{"formula": "Ta2W3Mo3", "sg": "Pmm2", "case": "Ti substituting for Mo (next to 4 Mo, 2 Ta and 2 W), 1 in 12", "xc": "r²SCAN", "unit-cell edge length a [angstrom]": 3.192, "length of lattice vector b [angstrom]": 4.500, "cell parameter along the c axis [angstrom]": 9.042, "average of the 8 shortest interatomic distances from the doping site [angstrom]": 2.756, "lattice volume change on a per-atom basis [%]": -0.046}
{"formula": "sodium triniobate", "sg": "Pmmn", "case": "hafnium incorporated on the niobium sublattice (Hf_Nb) (4-fold site), 1 of 12 replaced", "xc": "HSE", "unit-cell edge length a [angstrom]": 3.789, "length of lattice vector b [angstrom]": 8.749, "cell parameter along the c axis [angstrom]": 10.39, "average of the 4 shortest interatomic distances from the doping site [angstrom]": 1.996, "lattice volume change on a per-atom basis [%]": 0.636}
{"formula": "ScAlGe", "sg": "P4/nmm", "case": "hafnium incorporated on the scandium sublattice (Hf_Sc), 1 of 8 replaced", "xc": "r²SCAN", "unit-cell edge length a [angstrom]": 3.860, "cell parameter along the c axis [angstrom]": 7.206, "average of the 9 shortest interatomic distances from the doping site [angstrom]": 2.885, "lattice volume change on a per-atom basis [%]": -0.162}
{"formula": "Pb6SSe3Te2", "sg": "C2/m", "xc": "HSE", "unit-cell edge length a [angstrom]": 7.662, "length of lattice vector b [angstrom]": 13.30, "cell parameter along the c axis [angstrom]": 7.663}
{"formula": "δ-AuSn", "experimental value": "a = 4.322, c = 5.522 Å (B8_1)", "xc": "r²SCAN", "unit-cell edge length a [angstrom]": 4.358, "cell parameter along the c axis [angstrom]": 5.594}
{"formula": "HfTa2AlC2", "sg": "P63/mmc", "case": "titanium incorporated on the hafnium sublattice (Ti_Hf), 25% Ti substitution", "xc": "r²SCAN", "unit-cell edge length a [angstrom]": 3.132, "cell parameter along the c axis [angstrom]": 19.09, "average of the 6 shortest interatomic distances from the doping site [angstrom]": 2.210, "lattice volume change on a per-atom basis [%]": -1.397}
{"formula": "WNi7", "sg": "P-6m2", "case": "platinum incorporated on the nickel sublattice (Pt_Ni) (site 2 of 3), 1 of 21 replaced", "xc": "GGA-PBEsol", "unit-cell edge length a [angstrom]": 5.028, "cell parameter along the c axis [angstrom]": 4.076, "average of the 12 shortest interatomic distances from the doping site [angstrom]": 2.553, "lattice volume change on a per-atom basis [%]": 2.145}
{"formula": "Sc6IrTe2", "sg": "P-62m", "experimental value": "a = 7.691 Å (polycrystal, 295 K, powder X-ray diffraction)", "xc": "r²SCAN", "unit-cell edge length a [angstrom]": 7.758, "cell parameter along the c axis [angstrom]": 3.838, "crystal density [g/cm^3]": 5.952, "mean nearest-neighbour distance [angstrom]": 2.859, "average distance from Te to its 9 nearest neighbors [angstrom]": 3.055}
{"formula": "MnRhNiGa", "sg": "F-43m", "xc": "r²SCAN", "unit-cell edge length a [angstrom]": 5.922}
{"formula": "LiLuSTe", "sg": "P3m1", "xc": "r²SCAN", "unit-cell edge length a [angstrom]": 4.132, "cell parameter along the c axis [angstrom]": 6.921}
{"formula": "LaHCl2", "sg": "R3m", "xc": "rVV10", "unit-cell edge length a [angstrom]": 4.071, "cell parameter along the c axis [angstrom]": 19.02}
{"formula": "ScTaS4", "sg": "P2/m", "case": "P substituting for S (next to 2 Sc and 1 Ta), 1 in 16", "xc": "r²SCAN+D3(BJ)", "unit-cell edge length a [angstrom]": 5.666, "length of lattice vector b [angstrom]": 3.536, "cell parameter along the c axis [angstrom]": 6.224, "average of the 3 shortest interatomic distances from the doping site [angstrom]": 2.534, "lattice volume change on a per-atom basis [%]": -1.319}
{"formula": "CePd2Si2", "sg": "I4/mmm", "experimental value": "a = 4.239, c = 9.889 Å (293 K, neutron powder diffraction)", "xc": "GGA-PBEsol", "unit-cell edge length a [angstrom]": 4.133, "cell parameter along the c axis [angstrom]": 9.986, "crystal density [g/cm^3]": 7.964, "mean nearest-neighbour distance [angstrom]": 2.547, "smallest interatomic separation [angstrom]": 2.336}
{"formula": "Fe15GaGe4", "sg": "P4/mmm", "case": "Si substituting for Ge (site 2 of 2), 25% Si", "xc": "r²SCAN", "unit-cell edge length a [angstrom]": 3.646, "cell parameter along the c axis [angstrom]": 18.21, "average of the 12 shortest interatomic distances from the doping site [angstrom]": 2.550, "lattice volume change on a per-atom basis [%]": -1.113}
{"formula": "Ag5Te2Se", "sg": "C2/c", "xc": "r²SCAN", "unit-cell edge length a [angstrom]": 4.637, "length of lattice vector b [angstrom]": 13.69, "cell parameter along the c axis [angstrom]": 13.21, "crystal density [g/cm^3]": 6.921, "mean nearest-neighbour distance [angstrom]": 2.658, "lattice parameter β (conventional cell) [degrees]": 90.76}
{"formula": "Ti6Al2N", "sg": "P-3m1", "case": "germanium incorporated on the aluminum sublattice (Ge_Al), 1 of 6 replaced", "xc": "r²SCAN", "unit-cell edge length a [angstrom]": 5.769, "cell parameter along the c axis [angstrom]": 4.685, "average of the 12 shortest interatomic distances from the doping site [angstrom]": 2.867, "lattice volume change on a per-atom basis [%]": -0.666}
{"formula": "Ruddlesden–Popper Sr3Ti2O7", "case": "gallium incorporated on the titanium sublattice (Ga_Ti), 1 of 8 replaced", "xc": "r²SCAN", "unit-cell edge length a [angstrom]": 3.904, "cell parameter along the c axis [angstrom]": 20.33, "average of the 6 shortest interatomic distances from the doping site [angstrom]": 1.982, "lattice volume change on a per-atom basis [%]": 0.024}
{"formula": "Au2Cu2SnBi", "sg": "I4mm", "case": "silver incorporated on the gold sublattice (Ag_Au) (next to 1 Au, 4 Bi, 4 Cu and 1 Sn), 1 of 10 replaced", "xc": "r²SCAN", "unit-cell edge length a [angstrom]": 4.242, "cell parameter along the c axis [angstrom]": 12.80, "average of the 10 shortest interatomic distances from the doping site [angstrom]": 2.879, "lattice volume change on a per-atom basis [%]": 0.140}
{"formula": "Ga2Se2Te", "sg": "I41md", "case": "indium incorporated on the gallium sublattice (In_Ga), 1 of 12 replaced", "xc": "r²SCAN", "unit-cell edge length a [angstrom]": 7.381, "cell parameter along the c axis [angstrom]": 10.89, "average of the 4 shortest interatomic distances from the doping site [angstrom]": 2.657, "lattice volume change on a per-atom basis [%]": 1.636}
{"formula": "Ru2Al3", "sg": "I4/mmm", "case": "Cd substituting for Ru, 1 in 10", "xc": "r²SCAN", "unit-cell edge length a [angstrom]": 3.093, "cell parameter along the c axis [angstrom]": 14.48, "average of the 14 shortest interatomic distances from the doping site [angstrom]": 2.865, "lattice volume change on a per-atom basis [%]": 2.445}
{"formula": "Ga5Al2Sb7", "sg": "Cm", "case": "Sn substituting for Ga (site 5 of 5), 1 in 15", "xc": "GGA-PBEsol", "unit-cell edge length a [angstrom]": 7.560, "length of lattice vector b [angstrom]": 4.374, "cell parameter along the c axis [angstrom]": 24.86, "average of the 4 shortest interatomic distances from the doping site [angstrom]": 2.835, "lattice volume change on a per-atom basis [%]": 1.826}
{"formula": "Ga3Al5Sb8", "sg": "R3m", "xc": "r²SCAN", "unit-cell edge length a [angstrom]": 4.358, "cell parameter along the c axis [angstrom]": 85.34}
{"formula": "Mn2FeSi", "sg": "I4/mmm", "case": "As substituting for Si, 1 in 8", "xc": "GGA-PBEsol", "remark": "doubtful", "unit-cell edge length a [angstrom]": 3.910, "cell parameter along the c axis [angstrom]": 11.23, "average of the 8 shortest interatomic distances from the doping site [angstrom]": 2.416, "lattice volume change on a per-atom basis [%]": 0.710}
{"formula": "SnW2MoS8", "sg": "Pmm2", "case": "iodine incorporated on the sulfur sublattice (I_S) (next to 1 Mo and 2 W), 1 of 16 replaced", "xc": "r²SCAN+D3(BJ)", "unit-cell edge length a [angstrom]": 3.271, "length of lattice vector b [angstrom]": 12.28, "cell parameter along the c axis [angstrom]": 5.902, "average of the 3 shortest interatomic distances from the doping site [angstrom]": 2.773, "lattice volume change on a per-atom basis [%]": 2.631}
{"formula": "Y3SnC", "sg": "R-3m", "case": "sulfur incorporated on the carbon sublattice (S_C), 1 of 7 replaced", "xc": "r²SCAN", "unit-cell edge length a [angstrom]": 6.960, "cell parameter along the c axis [angstrom]": 8.524, "average of the 6 shortest interatomic distances from the doping site [angstrom]": 2.598, "lattice volume change on a per-atom basis [%]": 2.168}
{"formula": "Nb3ReSe8", "sg": "Cm", "xc": "r²SCAN+D3(BJ)", "unit-cell edge length a [angstrom]": 13.02, "length of lattice vector b [angstrom]": 3.401, "cell parameter along the c axis [angstrom]": 11.78, "crystal density [g/cm^3]": 7.064, "mean nearest-neighbour distance [angstrom]": 2.556, "lattice parameter β (conventional cell) [degrees]": 98.71}
{"formula": "LaNiO3", "sg": "Imma", "xc": "r²SCAN", "unit-cell edge length a [angstrom]": 5.390, "length of lattice vector b [angstrom]": 7.625, "cell parameter along the c axis [angstrom]": 5.482}
{"formula": "Rb4PtAs2", "sg": "R-3m", "case": "phosphorus incorporated on the arsenic sublattice (P_As), 1 of 8 replaced", "xc": "r²SCAN", "unit-cell edge length a [angstrom]": 5.863, "cell parameter along the c axis [angstrom]": 28.10, "average distance from the dopant site to its nearest neighbor [angstrom]": 2.220, "lattice volume change on a per-atom basis [%]": -0.669}
{"formula": "Cs2NaYCl6", "sg": "Fm-3m", "case": "Se substituting for Cl, 1 in 24", "xc": "r²SCAN", "unit-cell edge length a [angstrom]": 10.79, "average of the 2 shortest interatomic distances from the doping site [angstrom]": 2.801, "lattice volume change on a per-atom basis [%]": 1.056}
{"formula": "CaNi4B", "sg": "P6/mmm", "experimental value": "a = 5.066, c = 6.844 Å (diffraction)", "xc": "r²SCAN", "unit-cell edge length a [angstrom]": 4.994, "cell parameter along the c axis [angstrom]": 6.777}
{"formula": "Zn2CdTe3", "sg": "Cmc21", "xc": "HSE", "unit-cell edge length a [angstrom]": 13.30, "length of lattice vector b [angstrom]": 7.683, "cell parameter along the c axis [angstrom]": 7.276, "crystal density [g/cm^3]": 5.591, "mean nearest-neighbour distance [angstrom]": 2.692, "smallest interatomic separation [angstrom]": 2.663}
{"formula": "Ni5AsTe2", "sg": "I4/mmm", "xc": "r²SCAN+D3(BJ)", "unit-cell edge length a [angstrom]": 3.710, "cell parameter along the c axis [angstrom]": 18.53, "crystal density [g/cm^3]": 8.119, "mean nearest-neighbour distance [angstrom]": 2.461, "average interlayer distance d [angstrom]": 9.267}